TiAl2 [Cmmm], +0.75% biaxial strain in the (100) plane by PBEsol+DMFT => calculated band gap 0.0 eV
D03 Cu3Al by SCAN+rVV10 => calculated band gap 0.0 eV
SrIr2P2 [I4/mmm], under uniaxial strain of +3% in the [110] direction by optB86b-vdW => calculated band gap 0.0 eV
GeSiC [Ima2], at 6 GPa by PBEsol => calculated band gap 0.0 eV
Ni4AgSe8 [F-43m] by HSE06 => calculated band gap 0.0 eV
chalcopyrite AgGaS2 [I-42d], +3.6% biaxial strain in the (100) plane by HSE06 => calculated band gap 2.2 eV; vs measured: unstrained AgGaS2 (chalcopyrite, I-42d): band gap = 2.55 eV
full-Heusler YPd2Bi by WC => calculated band gap 0.0 eV
Cu2MnHfS4 [I-42m], +2% biaxial strain in (010), no Poisson relaxation by LC-ωPBE => calculated band gap 7.6 eV
K2NaYCl6 [R-3], under biaxial strain of -3% in the (0001) plane by HSE06 => calculated band gap 6.8 eV
LuCl3 [Pmmn] by HSE06+D3 => calculated band gap 5.2 eV
PbGe4SiN8 [I-4], +1.6% strain along [001], no Poisson relaxation by HSE06 => calculated band gap 2.5 eV
Cu5Al2 [I4/mmm], under 2.5 GPa by LAK => calculated band gap 0.0 eV
2H-SnS2 [P-3m1] by r2SCAN0 => calculated band gap 3.3 eV; vs measured: band gap = 2.1 eV (berndtite)
Ge7Si [P-4m2], under uniaxial strain of +2% in the [100] direction by WC => calculated band gap 0.0 eV
Ba2PdO2F2 [I4/mmm] by HSE06 (remark: doubtful) => calculated band gap 0.5 eV
ScPd2Sb [P63/mmc] by HSE06 => calculated band gap 0.0 eV
Cu2NiSiSe4 [Pmn2_1] by PBEsol => calculated band gap 0.0 eV
C6H6F8O6 [C2/c], at 1 GPa by rVV10 => calculated band gap 4.6 eV
CdO [Fm-3m] by AM05 => calculated band gap 0.0 eV; vs measured: optical gap = 2.5 eV
MgCd3O4 [Cmmm], Immm order by r2SCAN0 => calculated band gap 2.4 eV
Sr2IrRhZn4 [Amm2] by HISS => calculated band gap 0.0 eV
Te2Se [P63mc], started as P63mc by HSE06+D3(BJ) => calculated band gap 0.8 eV
KCO2H [Cmcm], under biaxial strain of -2% in the (100) plane by r2SCANh => calculated band gap 5.8 eV
Pt2GaS3 [Cm] by HSE06 => calculated band gap 0.0 eV
Hf2ZrTiO8 [P-42m], under biaxial strain of -1% in the (001) plane by r2SCANh => calculated band gap 4.8 eV
Si2SSe3 [Cm] by HSE06+D3 => calculated band gap 3.2 eV
Hf3TeSeS4, two-dimensional structure by r2SCAN => calculated band gap 1.2 eV
Sr4CoAg3 [R-3m] by LDA (remark: not the ground state) => calculated band gap 0.0 eV
zircon-type ScPO4, under uniaxial strain of +0.8% in the [100] direction by r2SCAN => calculated band gap 5.2 eV; vs measured: unstrained ScPO4 (I41/amd): optical gap = 7.0 eV (single crystal, excitonic)
InGaO3 [Cmc2_1] by rev-vdW-DF2 => calculated band gap 1.4 eV; vs measured: InGaO3 (β-Ga2O3 type, C2/m): band gap = 3.3 eV (approximate)
Sc3Rh2Pt [P4/mmm] by LDA (VWN) => calculated band gap 0.0 eV
SrZnS2O8 [P-3] by RS-DDH => calculated band gap 9.0 eV